Crystal & Space group & Case & Theory & Average volume per atom [Å³ per atom] & observed \\
\hline
Rh$_3$Pt$_3$Au$_2$Zn$_4$ & I4/mmm & -1.6% [001] uniaxial strain & DFT (r2SCAN) & 14 & - \\
Cu$_3$Ga & Pm$\bar{3}$m & - & mBEEF & 12 & - \\
SiH & R$\bar{3}$m & - & rev-vdW-DF2 & 16 & SiH (P-3m1): volume 17.15 Å³/atom (diffraction) \\
Ca3AsBrCl2 & P4/mmm & - & rVV10 & 28 & - \\